Computed values

Cu3PSe4 in P-43m
functional: rSCAN
volume per atom: 20.6 Å³/atom
measured: Cu3PSe4 (Pmn21): volume 20.45 Å³/atom (diffraction)

Ta2CrFe in #225, (001) in-plane biaxial strain of +1%
functional: LDA
volume per atom: 13.9 Å³/atom